BGe2Ta in R3m | GGA-PBEsol | density 9.323 g cm⁻³ | mean nearest-neighbor separation 2.370 Å | cell length a 3.184 Å | unit-cell parameter c 20.51 Å | mean distance d_avg of the 3 nearest atoms from the Ta site 2.274 Å
Ca2CdZnO4 in P4/mmm | optB88-vdW | calculated min. direct gap 0.958 eV
HfN2OSi in Cc | GGA-PBEsol | bulk modulus B_0 139 GPa
β-BaCu2S2, uniaxial strain ε = -1% along [100] | PBE+D3 | average volume per atom 18.9 Å^3/atom [measured: unstrained BaCu2S2 (Pnma): volume 19.51 Å³/atom (diffraction)]
MgZnSe2 in R3m | r²SCAN+D3(BJ) | calculated min. direct gap 2.262 eV
Ga2B2N3As in Pmm2, at 1 GPa | rVV10 | conduction-band effective mass 0.30 m_e
wurtzite CdS in P63mc | r²SCAN | VRH shear modulus G 16.79 GPa | isotropic Young's modulus in the Voigt–Reuss–Hill (VRH) scheme 46.14 GPa | elastic stiffness coefficient c11 84.65 GPa | elastic stiffness coefficient c12 52.53 GPa | elastic stiffness coefficient c13 45.07 GPa [measured: shear modulus 15 GPa (hexagonal, polycrystal, 293 K), Young's modulus 45 GPa, C11 81.6 GPa (hexagonal, single crystal), C12 52.12 GPa (quoted from Bolef et al.), C13 51 GPa]
ordered In0.5Ga0.5P0.5As0.5 in Pmm2 | GGA-PBEsol | lowest zone-centre optic mode frequency (negative when imaginary) 67.71 cm-1
PbSSeZn in P3m1, uniaxial strain ε = -1.5% along [0001] | LDA | calculated bandgap 0.15 eV
Al4NbRu5 in P4/m | LDA | electronic density of states near the Fermi level (within about 0.2 eV) 0.569 states/eV per atom
BiInS2 in P3m1, at p = 3 GPa | rev-vdW-DF2 (remark: doubtful) | density 5.437 g cm⁻³ | mean nearest-neighbor separation 2.675 Å | d_min(S–first shell) 2.547 Å | distance from S to its farthest first-shell neighbor 2.807 Å | relative volume change -19.44 %
CoAgCu6 in P4/mmm | EAM (force field) (remark: without LO-TO splitting) | top zone-centre optical mode 259 cm-1
zinc-blende AsIn, +2.25% isotropic strain within the (110) plane | r²SCAN | strain-induced change in total energy 9.595 meV atom⁻¹ | mean in-plane stress σ_∥ (positive = tensile) 2.379 GPa
MoNb5N6 in P-6m2 | GGA-PBE | density 8.400 g cm⁻³ | mean nearest-neighbor separation 2.199 Å | cell length a 2.973 Å | unit-cell parameter c 16.65 Å | mean distance d_avg of the 6 nearest atoms from the Mo site 2.178 Å
BiNaO3 in R-3c | r²SCAN | calculated bandgap 0.72 eV [measured: BiNaO3 (R-3): optical gap 2.6 eV (at an unstated temperature)]
Hg4Se3Te in P3m1, on the lattice of Cd4Se3Te | Stillinger-Weber (force field) | bulk modulus B_0 49 GPa